First-principles data

With HISS, we obtain for a (100)-oriented surface of BaS3 (barium trisulfide) (Aea2) (film thickness 10.3 Å) a calculated minimum direct band gap of 2.634 eV. When BaS3 (P-421m) is measured, the optical gap is 2.6 eV (give or take 0.1, at room temperature, from a Tauc plot of transmittance, on a polycrystalline film).

With PBEsol, we obtain for a (101)-oriented surface of Mg2Pt (I4/mcm) (film thickness 14.7 Å) a workfunction of 3.87 eV.

Calculations on Ga4NP2Sb (P3m1) with PBEsol yield an average volume per atom of 19.7 Å^3/atom.

With OFR2, we obtain for Fe5MnPdPt (Amm2) an average DOS within approximately ±0.4 eV of the Fermi level of 0.747 states/eV per atom, a degree of spin polarisation around E_F of -51.05 % and a largest local spin magnetic moment μ_spin of 3.630 μB.